Simulation summary

(C2H6)(CH4)(HCl)2(PBrF2) (space group P-1); r2SCAN+rVV10; volume 13.2 Å3/atom
LiHg$_{2}$InTe$_{4}$ (space group I$\bar{4}$); r2SCAN meta-GGA; volume 34.2 Å3/atom
BaGe$_{2}$Sb$_{2}$ (space group P4$_{2}$mc); r2SCAN meta-GGA; volume 31.7 Å3/atom
Ta$_{5}$W$_{4}$Sb$_{3}$ (space group P4$_{2}$/mmc); r2SCAN+rVV10; volume 17.3 Å3/atom
LaZn3Si (space group I4mm); r2SCAN meta-GGA; volume 18.7 Å3/atom
CuAlSi$_{2}$As$_{4}$ (space group P$\bar{4}$2c); r2SCAN meta-GGA; volume 21.1 Å3/atom
Ni$_{4}$SiTe$_{2}$ (space group R$\bar{3}$m); r2SCAN meta-GGA; volume 17.0 Å3/atom
α-CaSiO$_{3}$ (space group C2/c); PBE0; volume 13.3 Å3/atom [experiment: volume 13.28 Å³/atom (diffraction)]
ScTaCo$_{2}$BiSb (space group I$\bar{4}$); r2SCAN meta-GGA; volume 18.3 Å3/atom
VO(SO4) (space group P21/c); r2SCAN meta-GGA; volume 11.2 Å3/atom [experiment: VO(SO4) (Pnma): volume 11.70 Å³/atom (292 K, diffraction)]
NaTaO$_{2}$ (space group P$\bar{6}$m2); r2SCAN meta-GGA; volume 10.9 Å3/atom
Ti$_{2}$MoC$_{2}$N (space group R$\bar{3}$m); r2SCAN meta-GGA; volume 9.9 Å3/atom
Cu$_{2}$Ge$_{2}$Te$_{3}$ (space group R$\bar{3}$m); HSE06 hybrid DFT; volume 23.5 Å3/atom
Ti$_{2}$Co$_{2}$SnTe (space group I$\bar{4}$2d); r2SCAN+rVV10; volume 16.6 Å3/atom
Rb$_{4}$Sr$_{28}$Sn$_{11}$Bi$_{28}$ (space group P23); r2SCAN+rVV10; volume 38.9 Å3/atom
BaCdOS (space group Cmcm); r2SCAN meta-GGA; volume 21.8 Å3/atom
Ba4Ni3O9 (space group P321); r2SCANh; volume 14.1 Å3/atom
Mg₂PtAuSnSb (space group R3m); DFT (PBEsol); volume 21.3 Å3/atom
MgZn$_{3}$O$_{4}$ (space group R3m); r2SCAN meta-GGA; volume 11.8 Å3/atom
ZrSnSe$_{3}$ (space group R$\bar{3}$); r2SCAN+rVV10; volume 27.4 Å3/atom
Li$_{2}$Sn$_{2}$S$_{3}$ (space group C2/m); r2SCAN+rVV10; volume 21.3 Å3/atom
SbNOF₆ (space group P1̄); r2SCAN+rVV10; volume 13.6 Å3/atom
Ag$_{7}$Mg$_{3}$Co$_{7}$Pt$_{3}$Au$_{6}$O$_{26}$ (space group R3); r2SCAN+U; volume 11.7 Å3/atom
SrMg$_{2}$Si$_{2}$ (space group I4/mmm); r2SCANh; volume 22.5 Å3/atom
PdTl (space group P63/mmc); r2SCAN meta-GGA; volume 21.6 Å3/atom
CuIrO$_{2}$ (space group R$\bar{3}$m); r2SCAN+U; volume 12.3 Å3/atom
LaCuO$_{3}$ (space group C2/m); r2SCAN+U; volume 14.2 Å3/atom [experiment: LaCuO3 (P4/mmm): volume 11.59 Å³/atom (diffraction)]
AgGa$_{2}$AsS$_{2}$ (space group I$\bar{4}$m2); r2SCAN meta-GGA; volume 22.0 Å3/atom
Bi$_{3}$Ti$_{3}$O$_{11}$ (space group Pn$\bar{3}$); r2SCAN meta-GGA; volume 11.8 Å3/atom
Ba$_{2}$Mg$_{4}$Bi$_{3}$Sb (space group P3m1); r2SCAN meta-GGA; volume 33.9 Å3/atom
CsSr$_{2}$I$_{5}$ (space group P2$_{1}$/c); HSE06 hybrid DFT; volume 43.4 Å3/atom
LiFeAs (space group P4/nmm); r2SCAN meta-GGA; volume 15.7 Å3/atom [experiment: volume 14.94 Å³/atom (100 K, diffraction)]